We ran GGA-PBEsol on TaTi3Si4 [Pmmm] (at 1.5 GPa) and found that its mean atomic volume is 14.4 Å3/atom. We ran MACE-MPA-0 (machine-learned potential) on ordered Zr0.5Ti0.5O2 [P-4m2] and found that its mean atomic volume is 11.1 Å3/atom. When ZnS (zinc monosulfide) [P3m1] is calculated with Stillinger-Weber (force field), the mean atomic volume is 19.7 Å3/atom. Experimentally, ZnS (8-layer polytype, P63mc) has a volume of 19.71 Å³/atom (diffraction). When Cd3SeTe2 [Imm2] is calculated with MACE-MPA-0 (machine-learned potential), the mean atomic volume is 34.4 Å3/atom. We ran MACE-MPA-0 (machine-learned potential) on C40 NbSi2 [P6222] and found that its mean atomic volume is 14.7 Å3/atom. Experimentally, NbSi2 (P6222) has a volume of 14.60 Å³/atom (diffraction). When HfGeO4 (hafnium germanate) [Cmmm] is calculated with SevenNet-0 (machine-learned potential), the mean atomic volume is 11.2 Å3/atom. Measurements on HfGeO4 (I41/a) find a volume of 10.34 Å³/atom (diffraction). We ran MACE-MPA-0 (machine-learned potential) on In2GaAl3N6 [Cm] and found that its mean atomic volume is 12.4 Å3/atom. When Ta5P6 [P63/mcm] is calculated with GGA-PBE, the mean atomic volume is 16.9 Å3/atom. When Sr3MgPtO6 [R-3c] is calculated with MACE-MPA-0 (machine-learned potential), the mean atomic volume is 14.0 Å3/atom. When it is measured, the volume is 13.56 Å³/atom (293 K, diffraction). We ran PET-OMat-S (machine-learned potential) on Zr3Si3P8 [P-6] (at 20 GPa) and found that its mean atomic volume is 14.9 Å3/atom. When ordered Si0.5Ge0.5 [P63/mmc] is calculated with GFN1-xTB (tight binding), the mean atomic volume is 18.6 Å3/atom. We ran GGA-PBEsol on HfCoNiSi2 [I-4m2] and found that its mean atomic volume is 13.1 Å3/atom. When BaSrBi [I4/mmm] (+2% equibiaxial strain in (001)) is calculated with GGA-PBEsol, the mean atomic volume is 40.9 Å3/atom. When YScBN3 [I4mm] is calculated with PET-OMAD-S (machine-learned potential), the mean atomic volume is 11.6 Å3/atom. We ran LDA on HgZnSTe [R3m] (at 4 GPa) and found that its mean atomic volume is 24.1 Å3/atom. When PdFe [Pm-3m] is calculated with r²SCAN (remark: not the ground state), the mean atomic volume is 14.1 Å3/atom. We ran LAK on BaSrZr2O6 [P4/mmm] and found that its mean atomic volume is 14.9 Å3/atom. When Be3La2P4 [P-6m2] is calculated with PET-OMAD-S (machine-learned potential), the mean atomic volume is 21.7 Å3/atom. When Pb2ZrTiO6 (lead zirconate titanate 50/50) [Fm-3m] is calculated with r²SCAN, the mean atomic volume is 13.3 Å3/atom. We ran r²SCAN on ReMoO6 [P4/mmm] (+2% equibiaxial strain in (001)) and found that its mean atomic volume is 13.9 Å3/atom. We ran PET-OMat-S (machine-learned potential) on ordered W0.5Mo0.5Co3 [P-6m2] and found that its mean atomic volume is 11.5 Å3/atom. We ran LAK on beta-Ge3N4 [P63/m] and found that its mean atomic volume is 12.5 Å3/atom. We ran GGA-PBE on RuNi3Si2 [P-3m1] and found that its mean atomic volume is 11.6 Å3/atom. When Sr2PbHf3O9 [P4/mmm] (at 4 GPa) is calculated with PET-OMat-S (machine-learned potential), the mean atomic volume is 13.9 Å3/atom.